| Compound | Space group | System | experimental value | Theory | Result |
|---|---|---|---|---|---|
| triclinic Er2(SeO3)3 | P-1, triclinic | - | - | r²SCAN | E_f -2.06 eV/atom |
| tetragonal spinel LiZnNbO4 | P4322 | - | volume 11.07 Å³/atom (293 K, diffraction) | HSE06 | mean atomic volume 11.1 Å3/atom |
| orthorhombic ScRhGe | Pnma, orthorhombic | - | - | r²SCAN | degree of elongation of the equilibrium particle shape 1.06; equilibrium morphology flatness 1.1; Wulff area fraction of the main facet family 25 %; surface energy weighted by Wulff facet area fractions 1.604 J/m^2; formation energy of a 5 nm nanoparticle -0.840 eV/atom; Wulff shape sphericity Ψ 0.94 |
| rhombohedral Mg8Ir7VF48 | R-3, rhombohedral | - | - | r²SCAN | volumetric mass density 5.22 g/cm3; energy above the convex hull of competing phases 0 meV atom⁻¹; atomization energy per atom 4.33 eV/atom |
| triclinic Ag16ZrSi7S24 | P1, triclinic | - | - | r2SCANh | E_f -0.54 eV/atom |
| monoclinic Ba2ZnO3 | C2/c, monoclinic | - | - | r2SCAN (on a learned potential's structures, which DFT didn't relax again where its forces were small, with any size correction from that potential's own relaxations) | Em (Cu_i, lowest-barrier path) 0.934 eV |
| orthorhombic Sc6Rh2Al | Immm, orthorhombic | neutral V_Sc center, Sc-rich chemical potentials | - | r²SCAN | formation enthalpy 2.24 eV |
| diopside (CaMgSi2O6) | C2/c, monoclinic | (010) face, atoms: as cut | - | r²SCAN | depth of the valence band maximum below the vacuum level in semilocal DFT 7.66 eV; electron affinity Eea calculated with a semilocal XC functional 1.70 eV |